[PBE] Y4AsO4Cl in P2/m: lattice constant a = 6.632 angstrom, unit cell dimension b = 3.853 angstrom, lattice parameter c = 6.820 angstrom, ρ = 5.050 g/cm³, ⟨d_NN⟩ = 2.386 angstrom, β (conventional cell) = 90.87 °
[r2SCAN] SnGeSi₁₀ in Cm, (100) plane strained biaxially by -3%: lattice constant a = 6.852 angstrom, unit cell dimension b = 11.41 angstrom, lattice parameter c = 6.590 angstrom, ρ = 3.212 g/cm³, ⟨d_NN⟩ = 2.328 angstrom, minimum first-shell coordination distance d_min of Sn = 2.503 angstrom
[PBE] hcp yttrium: lattice constant a = 3.654 angstrom, lattice parameter c = 5.676 angstrom, ρ = 4.499 g/cm³, ⟨d_NN⟩ = 3.536 angstrom [lab value: a = 3.648, c = 5.732 Å (literature value to which the La-Y film series was scaled), density 4.469 g/cm³ (α, hcp)]
[PBEsol] NbWMo2 in Pm, -2% biaxial strain in the (001) plane: lattice constant a = 5.367 angstrom, unit cell dimension b = 4.391 angstrom, lattice parameter c = 5.602 angstrom, ρ = 12.48 g/cm³, ⟨d_NN⟩ = 2.675 angstrom, minimum first-shell coordination distance d_min of Mo = 2.672 angstrom
[PBE] Li2TaNbO6 in R-3, +1.6% uniaxial strain along [1-100]: lattice constant a = 5.271 angstrom, lattice parameter c = 13.78 angstrom, ρ = 5.817 g/cm³, ⟨d_NN⟩ = 2.000 angstrom, minimum first-shell coordination distance d_min of Ta = 1.997 angstrom, maximum first-shell bond length around tantalum = 2.004 angstrom
[PBEsol] PtNi₃Ge₄ in Pm, (100) plane strained biaxially by +1.5%: lattice constant a = 5.314 angstrom, unit cell dimension b = 3.562 angstrom, lattice parameter c = 5.955 angstrom, ρ = 9.748 g/cm³, ⟨d_NN⟩ = 2.369 angstrom, minimum first-shell coordination distance d_min of Ni = 2.306 angstrom
[PBE+D3(BJ)] Pt3S2Se4 in P-3m1: lattice constant a = 3.705 angstrom, lattice parameter c = 14.34 angstrom, ρ = 9.405 g/cm³, ⟨d_NN⟩ = 2.476 angstrom, minimum first-shell coordination distance d_min of Pt = 2.437 angstrom, maximum first-shell bond length around platinum = 2.512 angstrom
[r2SCAN] iron orthovanadate-II (remark: not the ground state): lattice constant a = 5.627 angstrom, unit cell dimension b = 8.252 angstrom, lattice parameter c = 6.126 angstrom, ρ = 3.988 g/cm³, ⟨d_NN⟩ = 1.755 angstrom, minimum first-shell coordination distance d_min of V = 1.669 angstrom [lab value: a = 5.628, b = 8.272, c = 6.112 Å (diffraction, on the paper's own axes); FeVO4 (P-1): density 3650 kg/m³]
[PBEsol] MnFe₂Ni₉ in P4/mmm, (001) plane strained biaxially by +0.8%: lattice constant a = 3.524 angstrom, lattice parameter c = 10.38 angstrom, ρ = 8.950 g/cm³, ⟨d_NN⟩ = 2.459 angstrom, minimum first-shell coordination distance d_min of Mn = 2.492 angstrom, maximum first-shell bond length around manganese = 2.492 angstrom
[r2SCAN] CdB₄Si in Pmmm: lattice constant a = 3.083 angstrom, unit cell dimension b = 3.706 angstrom, lattice parameter c = 5.353 angstrom, ρ = 4.988 g/cm³, ⟨d_NN⟩ = 2.024 angstrom
[r2SCAN] Ti₂Ru₃RhAl₂ in P4/mmm, (001) plane strained biaxially by +1%: lattice constant a = 3.076 angstrom, lattice parameter c = 11.96 angstrom, ρ = 8.156 g/cm³, ⟨d_NN⟩ = 2.599 angstrom, minimum first-shell coordination distance d_min of Al = 2.585 angstrom, maximum first-shell bond length around aluminum = 3.076 angstrom
[PBE] Hf2NbTiO8 in P-42m, -1.6% uniaxial strain along [001]: lattice constant a = 5.111 angstrom, lattice parameter c = 4.932 angstrom, ρ = 8.066 g/cm³, ⟨d_NN⟩ = 1.965 angstrom, minimum first-shell coordination distance d_min of Nb = 1.994 angstrom, maximum first-shell bond length around niobium = 1.994 angstrom
[PBEsol] Y₂ScGaAlN₅ in Cm: lattice constant a = 10.40 angstrom, unit cell dimension b = 3.191 angstrom, lattice parameter c = 7.939 angstrom, ρ = 5.519 g/cm³, ⟨d_NN⟩ = 2.106 angstrom, β (conventional cell) = 117.2 °
[PBEsol] B2 SrCd: lattice constant a = 3.979 angstrom, ρ = 5.273 g/cm³, ⟨d_NN⟩ = 3.446 angstrom [lab value: a = 4.011 Å (CsCl type)]
[rev-vdW-DF2] Mo₂SeTe₃ in P3m1, (0001) plane strained biaxially by +1%: lattice constant a = 3.514 angstrom, lattice parameter c = 13.82 angstrom, ρ = 7.344 g/cm³, ⟨d_NN⟩ = 2.676 angstrom, minimum first-shell coordination distance d_min of Te = 2.724 angstrom, maximum first-shell bond length around tellurium = 2.736 angstrom
[PBE] Fe2CoNi in Imm2: lattice constant a = 2.470 angstrom, unit cell dimension b = 8.288 angstrom, lattice parameter c = 4.423 angstrom, ρ = 8.413 g/cm³, ⟨d_NN⟩ = 2.470 angstrom
[PBE] copper(I) orthovanadate (Cu₃VO₄) in I4̄2m, at 6 gigapascals: lattice constant a = 4.527 angstrom, lattice parameter c = 8.898 angstrom, ρ = 5.566 g/cm³, ⟨d_NN⟩ = 1.862 angstrom, minimum first-shell coordination distance d_min of O = 1.769 angstrom, maximum first-shell bond length around oxygen = 1.769 angstrom
[PBE] GaAlAsSb in P3m1, (0001) plane strained biaxially by +0.8%: lattice constant a = 4.244 angstrom, lattice parameter c = 6.929 angstrom, ρ = 4.507 g/cm³, ⟨d_NN⟩ = 2.553 angstrom, minimum first-shell coordination distance d_min of Al = 2.559 angstrom, maximum first-shell bond length around aluminum = 2.705 angstrom
[PBEsol] Cs₂AuSbCl₆ in P4/mmm: lattice constant a = 5.223 angstrom, lattice parameter c = 11.08 angstrom, ρ = 4.379 g/cm³, ⟨d_NN⟩ = 2.797 angstrom, minimum first-shell coordination distance d_min of Cl = 2.612 angstrom, maximum first-shell bond length around chlorine = 2.921 angstrom
[PBE] YAuO2 in P63/mmc, +1.5% biaxial strain in the (0001) plane: lattice constant a = 3.635 angstrom, lattice parameter c = 12.00 angstrom, ρ = 7.689 g/cm³, ⟨d_NN⟩ = 2.102 angstrom, minimum first-shell coordination distance d_min of O = 2.032 angstrom, maximum first-shell bond length around oxygen = 2.311 angstrom
[r2SCAN] MoIrSiGe in Pmm2, at 9 gigapascals: lattice constant a = 2.996 angstrom, unit cell dimension b = 4.239 angstrom, lattice parameter c = 12.78 angstrom, ρ = 11.94 g/cm³, ⟨d_NN⟩ = 2.572 angstrom, minimum first-shell coordination distance d_min of Si = 2.552 angstrom
[PBEsol] SrPbZrTiO6 in P4mm, -1.5% uniaxial strain along [001]: lattice constant a = 4.005 angstrom, lattice parameter c = 8.166 angstrom, ρ = 6.717 g/cm³, ⟨d_NN⟩ = 2.086 angstrom, minimum first-shell coordination distance d_min of Ti = 1.786 angstrom, maximum first-shell bond length around titanium = 2.069 angstrom
[PBEsol] wurtzite beryllium telluride in P6₃mc, +0.75% uniaxial strain parallel to [112̄0]: lattice constant a = 3.954 angstrom, lattice parameter c = 6.522 angstrom, ρ = 5.113 g/cm³, ⟨d_NN⟩ = 2.427 angstrom, minimum first-shell coordination distance d_min of Te = 2.427 angstrom, maximum first-shell bond length around tellurium = 2.439 angstrom [lab value: unstrained BeTe (zincblende, F-43m): density 5.09 g/cm³ (calculated density)]
[rev-vdW-DF2] WMo₃Se₂Te₆ in P3m1: lattice constant a = 3.485 angstrom, lattice parameter c = 27.71 angstrom, ρ = 7.950 g/cm³, ⟨d_NN⟩ = 2.677 angstrom
[PBE+U] Ti₄Cr₂Ag₃O₁₃ in C2/m: lattice constant a = 14.90 angstrom, unit cell dimension b = 3.735 angstrom, lattice parameter c = 9.680 angstrom, β (conventional cell) = 103.5 °
[PBE] TiCoSi in P6̄2m: lattice constant a = 6.023 angstrom, lattice parameter c = 3.712 angstrom, ρ = 5.762 g/cm³, ⟨d_NN⟩ = 2.414 angstrom, minimum first-shell coordination distance d_min of Ti = 2.574 angstrom, maximum first-shell bond length around titanium = 3.088 angstrom
[PBE] Ca₃PbF₈ in Cmmm: lattice constant a = 7.972 angstrom, unit cell dimension b = 11.33 angstrom, lattice parameter c = 3.975 angstrom, ρ = 4.435 g/cm³, ⟨d_NN⟩ = 2.404 angstrom, minimum first-shell coordination distance d_min of Pb = 2.526 angstrom
[LDA] monoclinic ZrO2 in P21/c: lattice constant a = 5.092 angstrom, unit cell dimension b = 5.191 angstrom, lattice parameter c = 5.244 angstrom, ρ = 5.987 g/cm³, ⟨d_NN⟩ = 2.075 angstrom, β (conventional cell) = 99.46 ° [lab value: a = 5.145, b = 5.208 Å (monoclinic (baddeleyite), on the paper's own axes), density 5.82 g/cm³ (monoclinic)]
[PBE] YCd₂ in P6/mmm: lattice constant a = 4.931 angstrom, lattice parameter c = 3.499 angstrom, ρ = 7.072 g/cm³, ⟨d_NN⟩ = 3.012 angstrom, minimum first-shell coordination distance d_min of Y = 3.341 angstrom, maximum first-shell bond length around yttrium = 3.499 angstrom
[PBEsol] Mo2Pt3Pd in Pmm2: lattice constant a = 2.740 angstrom, unit cell dimension b = 3.924 angstrom, lattice parameter c = 8.233 angstrom, ρ = 16.57 g/cm³, ⟨d_NN⟩ = 2.710 angstrom, minimum first-shell coordination distance d_min of Pt = 2.687 angstrom
[PBE] Au₃PdSn₄ in P2/m, +1% uniaxial strain parallel to [100]: lattice constant a = 5.756 angstrom, unit cell dimension b = 4.304 angstrom, lattice parameter c = 7.448 angstrom, ρ = 10.55 g/cm³, ⟨d_NN⟩ = 2.830 angstrom, minimum first-shell coordination distance d_min of Au = 2.848 angstrom
[PBE+D3(BJ)] dibismuth tritelluride (Bi₂Te₃) in R3̄m, (0001) plane strained biaxially by +1%: lattice constant a = 4.431 angstrom, lattice parameter c = 29.93 angstrom, ρ = 7.838 g/cm³, ⟨d_NN⟩ = 3.113 angstrom, minimum first-shell coordination distance d_min of Bi = 3.078 angstrom, maximum first-shell bond length around bismuth = 3.250 angstrom [lab value: unstrained Bi2Te3 (C33, R-3m): a = 4.37, c = 30.42 Å; unstrained Bi2Te3 (tetradymite, R-3m): density 7.82 g/cm³ (single crystal, 293 K)]